HSE06 hybrid DFT gives Sr3WS6 [C2/m] a volume of 25.6 Å³/atom.

rVV10 predicts that O1-NiO2 [P-3m1, no. 164] (+3% [0001] uniaxial strain) (remark: doubtful: it relaxed to a cell whose proportions differ from the given one's by over 8%) has a volume of 10.3 Å³/atom.

MEAM (force field) predicts that Fe2Pt7 [P-31m, no. 162] (+1.5% [0001] uniaxial strain) has a volume of 14.4 Å³/atom.

r2SCAN meta-GGA predicts that Ba2Zn7Cd [P-4m2, no. 115] (+1% [110] uniaxial strain) has a volume of 22.8 Å³/atom.

r2SCAN meta-GGA predicts that 312 MAX phase Hf3SnC2 has a volume of 15.7 Å³/atom.

In the lab, Co3Sn2S2 (R-3m) shows a volume of 15.54 Å³/atom (diffraction). BLYP predicts that shandite-type Co3Sn2S2 has a volume of 17.1 Å³/atom.

r2SCAN meta-GGA gives AgScF4 [P4/mmm] a volume of 12.7 Å³/atom.

PET-OMat-S (machine-learned potential) gives Ga4B3N6P [R3m, no. 160] a volume of 10.1 Å³/atom.

DFT (PBEsol) gives Hf6C2B [P-31c, no. 163] a volume of 16.5 Å³/atom.

MACE-MPA-0 (machine-learned potential) gives AlGaP2Te4Se4 [P1, no. 1] a volume of 31.4 Å³/atom.

HISS predicts that In4GaN5 [I-4] has a volume of 14.2 Å³/atom.

GFN1-xTB (tight binding) predicts that Ge7C [Pmm2] has a volume of 21.1 Å³/atom.